Simulation summary

orthorhombic calcium zirconate in Pnma was studied in DFT-HSE06, where its incompressibility equals 164 GPa. As measured, CaZrO3 (Pnma) has a bulk modulus of 154 GPa.
Within revPBE, MnV₂O₄ in Fd-3m is found to have an incompressibility of 159 GPa.
cubic BAs in F-43m was studied in DFT-PBE, where its incompressibility equals 132 GPa. In experiments on BAs (F-43m), the bulk modulus is 148 GPa (zinc blende).
chromium aluminum carbide MAX phase in P6₃/mmc was studied in DFT-r2SCAN, where its incompressibility equals 167 GPa. In the lab, Cr2AlC (P63/mmc) shows a bulk modulus of 138 GPa (sound velocities).
Within r²SCAN+D3, titanite-type CaSi₂O₅ is found to have an incompressibility of 185 GPa. Experiment gives it a bulk modulus of 178.2 GPa (titanite structure, A2/a, isothermal, high-pressure phase, K' fixed at 4, high-pressure X-ray diffraction).
zinc telluride was studied in DFT-PBEsol, where its incompressibility equals 50 GPa. In experiments on it, the bulk modulus is 51 GPa (cubic ZnS type, mean cation polyhedral modulus, equals crystal's by symmetry).
Within AM05, orthorhombic potassium cyanide in Pmmn is found to have an incompressibility of 14 GPa. Experiment gives KCN (cubic, Fm-3m) a bulk modulus of 14.3 GPa (single crystal, 298 K, derived from single-crystal elastic constants).
Within r²SCAN+rVV10, body-centered cubic sodium is found to have an incompressibility of 8 GPa. In the lab, it shows a bulk modulus of 6.8 GPa (experimental value quoted from Kittel's table).